First-principles data

Q: What does r2SCAN+rVV10 give for Ca(SH)2 (P-3m1)?
A: The electron effective mass in the ab plane is 0.59 m_0 and the electron m* (∥ c) is 0.83 m_0.

Task: estimate the r²SCAN result for Ta2IrB2 (Immm).
Answer: L* 79, CIELAB a* -1, yellowness (b*) 5 and CIELAB chroma C* 5

Task: estimate the r²SCAN result for barium arsenate (R-3m).
Answer: Ba 5p orbital occupancy per atom 5.9, VBM-referenced center of mass of the occupied Ba 5p partial DOS -10.08 eV, As 4s orbital occupancy per atom 0.5, VBM-referenced center of mass of the occupied As 4s partial DOS -7.22 eV, As 4p orbital occupancy per atom 1.2 and VBM-referenced center of mass of the occupied As 4p partial DOS -3.86 eV

Q: What does r²SCAN give for Y2Al (P6_3/mmc)?
A: The average volume of yttrium atoms by Bader partitioning is 20.2 Å^3 and the average volume of aluminum atoms by Bader partitioning is 39.6 Å^3.

Q: What does r²SCAN give for the 193Ir Mössbauer spectrum of V2MnCoIr2Ga2 (P-4m2)?
A: The average Mössbauer isomer shift (IS) referenced to iridium metal is 0.72 mm/s.

Q: What does r2SCAN+rVV10 give for LaYCu2Bi4 (P4mm)?
A: The ε″ (interband, 0.5 eV) is 47, the ε″ (interband, 0.75 eV) is 21, the ε″ (interband, 1 eV) is 15, the ε″ (interband, 1.25 eV) is 14, the ε″ (interband, 1.5 eV) is 17 and the ε″ (interband, 2 eV) is 20.

Q: What does r2SCAN+rVV10 give for Ba3As2S8 (R-3m)?
A: The energy separation between the two highest valence bands is 0.01 eV.

Task: estimate the r2SCAN+rVV10 result for Rb2YNpS4 (P2/m).
Answer: atomic volume 27.8 Å3/atom

Task: estimate the r²SCAN result for Zr2WSi2 (P4/mbm).
Answer: orbital-resolved DOS at EF for Zr 4d (eV⁻¹ per Zr atom) 0.30, orbital-resolved DOS at EF for W 5d (eV⁻¹ per W atom) 0.59 and orbital-resolved DOS at EF for Si 3p (eV⁻¹ per Si atom) 0.070

Task: estimate the r²SCAN result for Fe2AsP (Pmc21).
Answer: resistivity–mean free path product along the worst axis 164 ×10⁻¹⁶ Ω m²

Q: What does r²SCAN give for TaPd3Au4 (C2/m)?
A: The minimum Pd–Pd interatomic distance is 2.71 Å, the minimum Au–Au interatomic distance is 2.80 Å, the closest Ta–Au contact distance is 2.80 Å and the closest Ta–Pd contact distance is 2.81 Å.

Task: estimate the r2SCAN+rVV10 result for C19H14N4OS (P-1).
Answer: atomic volume 9.8 Å3/atom

Task: estimate the r²SCAN result for RbHgRu2O8 (C2/m).
Answer: closest Ru–O contact distance 1.73 Å, closest Hg–O contact distance 2.33 Å and closest Rb–O contact distance 2.80 Å

Q: What does r²SCAN give for Ba2PtSi (P2_1/m)?
A: The plasma energy ħω_p is 1.85 eV, the root-mean-square Fermi velocity is 3.00 ×10⁵ m/s, the ρ0λ product is 46.6 ×10⁻¹⁶ Ω m², the lowest plasma frequency ωp is 1.06 eV, the ħω_p (max) is 2.68 eV and the resistivity–mean free path product along the best axis is 23.9 ×10⁻¹⁶ Ω m².

Q: What does r²SCAN give for Cr2VTe4 (C2/m)?
A: The modulus of rigidity is 32.2 GPa, the modulus of elasticity is 80.2 GPa, the negative ratio of transverse to axial strain is 0.24, the calculated density is 6.30 g cm⁻³, the bulk modulus −V(∂P/∂V) is 51.2 GPa and the universal elastic anisotropy index is 0.39.

Q: What does HSE give for Rb2Pm2US6 (C2/m) (remark: 4f levels left out)?
A: The theoretical energy band gap is 2.77 eV.

Q: What does r²SCAN give for PaCo2Ni (P4/mmm)?
A: The electric field gradient Vzz at Co is -3.18 ×10²¹ V/m², the EFG asymmetry parameter η at the Co site is 0.60, the Co NQCC (absolute value) is 32.3 MHz, the highest ν_NQR(Co) is 6.66 MHz, the electric field gradient Vzz at Ni is -4.73 ×10²¹ V/m² and the EFG asymmetry parameter η at the Ni site is 0.00.

Q: What does r²SCAN give for alpha-TeO2 (P41212)?
A: The modulus of rigidity is 20.3 GPa, the modulus of elasticity is 52.1 GPa, the negative ratio of transverse to axial strain is 0.28, the calculated density is 5.86 g cm⁻³, the bulk modulus −V(∂P/∂V) is 39.8 GPa and the universal elastic anisotropy index is 9.4.
Experiment gives TeO2 (P41212) a shear modulus of 19 GPa (paratellurite, 298 K, isotropic average), a Young's modulus of 45 GPa, a Poisson's ratio of 0.303 (tetragonal, 293 K, Hill average from single-crystal constants, ultrasonic pulse), a density of 5990 kg/m³, or 5.99 g/cm³ (tetragonal 422) and a bulk modulus of 44.92 GPa (tetragonal, 293 K, adiabatic, Hill average from single-crystal constants, ultrasonic pulse).

Q: What does HSE give for FeNiSb6 (C2/m)?
A: The theoretical energy band gap is 0.07 eV.
In experiments on FeNiSb6 (alloy, Im-3), the band gap is 0.16 eV (approximate).

Task: estimate the r²SCAN result for NaCeS2 (R-3m).
Answer: local magnetic moment on Ce 0.99 μ_B

Task: estimate the r2SCAN+rVV10 result for RbLiGe2Cl6 (C2/c).
Answer: atomic volume 26.8 Å3/atom

Q: What does r²SCAN give for ScNb2O6 (P2_1/c)?
A: The average volume of scandium atoms by Bader partitioning is 8.5 Å^3, the average volume of niobium atoms by Bader partitioning is 9.6 Å^3 and the average volume of oxygen atoms by Bader partitioning is 13.2 Å^3.

Task: estimate the r²SCAN result for KGeIO6 (P312).
Answer: Eg (r2SCAN, no SOC) 3.47 eV

Task: estimate the r²SCAN result for La6Co2Au (Immm).
Answer: formation energy from the elements -0.20 eV atom⁻¹

Q: What does r²SCAN give for ordered PdSn0.5Ge0.5 (P2_1/c)?
A: The bulk modulus is 121 GPa.

Q: What does r²SCAN give for HfZrTiNi2Pd2As4 (Pm)?
A: The Ni 3d orbital occupancy per atom is 8.9, the Ni 3d-band center vs. EF (occupied states) is -2.38 eV, the Pd 4d orbital occupancy per atom is 9.2, the Pd 4d-band center vs. EF (occupied states) is -3.78 eV, the As 4s orbital occupancy per atom is 1.6 and the As 4s-band center vs. EF (occupied states) is -12.18 eV.

Task: estimate the r2SCAN+rVV10 result for Rb3LiTh2S6 (C2/m).
Answer: energy separation between the two highest valence bands 0.00 eV

Q: What does r²SCAN give for ZrMn6Ge6 (Immm)?
A: The magnetic polarization J is 0.86 T and the spin polarisation P(EF) is -7 %.

Q: What does r²SCAN give for Ir3Te4Se2 (C2/m)?
A: The ε″ (interband, 3 eV) is 21 and the ε″ (interband, 5 eV) is 8.9.

Q: What does r2SCAN+rVV10 give for K4Ce3AgS8 (R-3m)?
A: The closest Ce–S contact distance is 2.76 Å, the closest Ag–S contact distance is 2.86 Å and the closest K–S contact distance is 3.13 Å.

Task: estimate the r2SCAN with spin–orbit coupling result for ordered Mg0.5Zn0.5S (Cm).
Answer: spin-orbit splitting energy Δ0 of the valence band 0.065 eV, hole-band spin splitting 0.00 meV, k-linear spin-splitting coefficient of the valence band 0.05 eV Å and spin-splitting energy ΔE (CB) 0.00 meV

Q: What does r2SCAN+U give for Mg3Ni3PdO8 (R-3m)?
A: The atomic volume is 9.9 Å3/atom.